{"compound": "Hf2TaV3C4", "space_group": "P-3m1", "method": "r2SCAN", "energy of formation [eV per atom]": -0.5}
{"compound": "C8H9NSe", "space_group": "P-1, triclinic", "system": "under 1 GPa", "method": "DD-RSH-CAM", "computed band gap [eV]": 3.8}
{"compound": "Mn3Fe3PtPd", "space_group": "P4mm", "system": "on the lattice of Mn3Fe3PtNi", "method": "PBEsol+DMFT", "largest lasting moment of a d shell in the paramagnet [μB]": 3.603, "largest instantaneous moment of a d shell [μB]": 3.752}
{"compound": "CdPd2Zn", "space_group": "Fm-3m, cubic", "method": "rMS-RPBEl", "volume [Å³ per atom]": 16}
{"compound": "Ti4Ru3Al", "space_group": "Pmmm, orthorhombic", "method": "MACE-MPA-0 (machine-learned potential)", "energy of formation [eV per atom]": -0.6}
{"compound": "Pd4CuIn5", "space_group": "P3m1", "system": "+1% biaxial strain in the (0001) plane", "method": "r2SCAN", "strain normal to the (0001) plane [%]": -1.369}
{"compound": "1:2 ordered perovskite Ba3MgTa2O9", "system": "under 3 GPa", "method": "r2SCAN", "volume [Å³ per atom]": 13, "observed": "Ba3MgTa2O9 (P-3m1) at ambient pressure: volume = 13.65 Å³/atom (diffraction)"}
{"compound": "C7H4NiO2S7", "space_group": "C2/c", "system": "at 2 GPa", "method": "TASK", "computed band gap [eV]": 0.6}
{"compound": "InSbS2", "space_group": "C2/m, monoclinic", "method": "PBEsol", "energy of formation [eV per atom]": -0.4}
{"compound": "HgPb3S3Se", "space_group": "R3m", "method": "rMS-RPBEl", "remark": "doubtful: it includes the strain energy of another functional's geometry", "energy of formation [eV per atom]": -0.3}
{"compound": "Mo5Ge", "space_group": "Cmmm, orthorhombic", "method": "BEEF-vdW", "remark": "doubtful: the average over energy may be far from the value at the Fermi level itself, and can even change the other way", "density of states within about 0.2 eV of the Fermi level [states/eV per atom]": 0.874}
{"compound": "Al2PbZrO6", "space_group": "R3, rhombohedral", "method": "SevenNet-l3i5+D3(BJ) (machine-learned potential)", "elastic constant C44 [GPa]": 61.88, "Poisson's ratio (Hill average)": 0.282, "longitudinal speed of sound in a polycrystal [km/s]": 6.113, "transverse speed of sound in a polycrystal [km/s]": 3.368, "elastic Debye temperature [K]": 504.4}
{"compound": "Tm2PdPtSb2", "space_group": "P-4m2, tetragonal", "method": "r2SCAN", "remark": "doubtful: the average over energy may be far from the value at the Fermi level itself, and can even change the other way", "density of states within about 0.2 eV of the Fermi level [states/eV per atom]": 1.081}
{"compound": "Ga7AlTe3Se5", "space_group": "P3m1, trigonal", "method": "HSE06+D3(BJ)", "computed band gap [eV]": 1.3}
{"compound": "Co6Sn5Al", "space_group": "Cmmm, orthorhombic", "method": "PBEsol+DMFT", "largest lasting moment of a d shell in the paramagnet [μB]": 0.389, "largest instantaneous moment of a d shell [μB]": 1.362, "mass enhancement of the quasiparticles": 1.694}
{"compound": "Nb4O5", "space_group": "P42/nmc, tetragonal", "method": "r2SCAN", "volume [Å³ per atom]": 12, "observed": "volume = 11.83 Å³/atom (diffraction)"}
{"compound": "Ba2IrC6", "space_group": "Fm-3m, cubic", "method": "PBEsol", "density of states within about 0.2 eV of the Fermi level [states/eV per atom]": 0.886}
{"compound": "SbGaCl6", "space_group": "R-3", "method": "GLLB-SC", "mean electron mass [electron masses]": 0.78}
{"compound": "AuGeSb", "space_group": "F-43m, cubic", "method": "r2SCAN-L", "density of states within about 0.2 eV of the Fermi level [states/eV per atom]": 0.279, "mean Fermi velocity [10⁵ m/s]": 7.328}
{"compound": "CaGa2SiO6", "space_group": "Cc, monoclinic", "method": "HSE06", "volume [Å³ per atom]": 11}
{"compound": "VPtSe3Te", "space_group": "Pm, monoclinic", "method": "r2SCAN+D3(BJ)", "density of states within about 0.2 eV of the Fermi level [states/eV per atom]": 0.127, "spin polarisation near the Fermi level [%]": 16.84, "largest spin moment on one atom [μB]": 1.369}
{"compound": "AgZn2AlTe4", "space_group": "I-42m", "method": "MACE-MPA-0 (machine-learned potential)", "elastic constant C44 [GPa]": 24.09, "Poisson's ratio (Hill average)": 0.318, "longitudinal speed of sound in a polycrystal [km/s]": 3.489, "transverse speed of sound in a polycrystal [km/s]": 1.801, "elastic Debye temperature [K]": 191.7}
{"compound": "IrIn2", "space_group": "Fddd, orthorhombic", "system": "-2.25% axial strain in the [100] direction", "method": "PBEsol", "volume [Å³ per atom]": 19}
{"compound": "C4H3N3", "space_group": "Pc, monoclinic", "method": "DD-RSH-CAM", "computed band gap [eV]": 7.4}
{"compound": "CdSnO3", "space_group": "R-3, rhombohedral", "system": "under 10 GPa", "method": "HSE06", "mean electron mass [electron masses]": 0.23}
{"compound": "BaAuP", "space_group": "P-6m2, hexagonal", "system": "+1.5% axial strain in the [0001] direction", "method": "PBEsol", "volume [Å³ per atom]": 25}
{"compound": "SbN9", "space_group": "R-3, rhombohedral", "method": "DSH", "computed smallest direct gap [eV]": 5.052}
{"compound": "CoNi2Se4", "space_group": "C2/m, monoclinic", "system": "+1% (010) biaxial strain", "method": "MACE-MPA-0 (machine-learned potential)", "volume [Å³ per atom]": 17}
{"compound": "Mn5Si2Al", "space_group": "I4/mmm, tetragonal", "system": "constrained to the Mn5Ga2Al lattice", "method": "rVV10", "density of states within about 0.2 eV of the Fermi level [states/eV per atom]": 0.604, "spin polarisation near the Fermi level [%]": -13.97, "largest spin moment on one atom [μB]": 1.829, "magnetocrystalline anisotropy (positive for an easy axis) [meV/atom]": 0.150, "magnetocrystalline anisotropy per volume (positive for an easy axis) [MJ/m³]": 1.877, "orbital moment of the most magnetic element [μB]": 0.026}
{"compound": "Sr3Ta2TiO9", "space_group": "P-3m1", "system": "-2.4% uniaxial strain along [11-20]", "method": "r2SCAN+D3(BJ)", "volume [Å³ per atom]": 13}
{"compound": "Pb2Zn3S5", "space_group": "R3m, rhombohedral", "system": "under 4.5 GPa", "method": "r2SCAN", "computed smallest direct gap [eV]": 1.133}
{"compound": "MgCdHg2Se4", "space_group": "P3m1, trigonal", "system": "P3m1 atomic arrangement with 40% mixed pairs", "method": "HSE06", "volume [Å³ per atom]": 29}